1. MgZn4S5 in P3m1: r²SCAN ρ_calc 3.67 g/cm³, signed distance to the hull of all other phases (positive above) 18 meV/atom, E_coh per atom 3.34 eV per atom
2. AlCo8Ga3Ta4 in P4/mmm, #123: r²SCAN rms Fermi velocity 5.09 10⁵ m/s, a-axis plasma energy ħω_p 3.15 eV, plasma energy along the b direction 3.15 eV, Drude plasma frequency for E ∥ c 3.09 eV
3. N4Ta2Zr in Cmcm, #63, (131)-oriented surface: r²SCAN surface energy per unit area 1.77 J/m2
4. Cu2S3Sn in Cc, #9: r²SCAN ρ_calc 4.74 g/cm³, signed distance to the hull of all other phases (positive above) 19 meV/atom, E_coh per atom 3.74 eV per atom, total density of states (TDOS) at EF 0.01 per eV per atom [expt.: density = 4.708 g/cm³ (monoclinic, X-ray density)]
5. Al2O8TiV3 in R-3m, #166: r²SCAN average volume per atom 10.1 Å³/atom
6. Cu2SiO3 in P41: HSE06 theoretical band gap Eg 3.44 eV
7. Al4CuGe2Na2Pt in I4/mmm, #139: r²SCAN average volume per atom 17.9 Å³/atom
8. β-Li3O4Ta: HSE06 formation energy per atom -2.58 eV per atom
9. AgBiS2 in Fd-3m, #227: r²SCAN+rVV10 average volume per atom 22.0 Å³/atom [expt.: AgBiS2 (P-3m1): volume = 22.79 Å³/atom (diffraction)]
10. Nb3Se6Y in P6322, #182: r²SCAN rigidity modulus 48 GPa, modulus of elasticity 119 GPa
11. CsGaSb2 in Cmme: r²SCAN+rVV10 net magnetic moment μ 0.00 Bohr magnetons per atom
12. B6CoGa5O18 in P321, #150: r²SCAN average volume per atom 8.4 Å³/atom
13. Cl2HgI2Rb2 in P21/m, #11: r²SCAN+rVV10 ρ_calc 4.54 g/cm³, signed distance to the hull of all other phases (positive above) -4 meV/atom, E_coh per atom 2.56 eV per atom
14. Al4O9Zn3 in R3m, #160: r²SCAN electronic contribution to the dielectric constant from r2SCAN 3.40
15. La5NSe4 in P-1, (-121) surface: r²SCAN WF 2.20 eV
16. Co4CrFeSi2 in P4/mmm, #123: r²SCAN average volume per atom 10.9 Å³/atom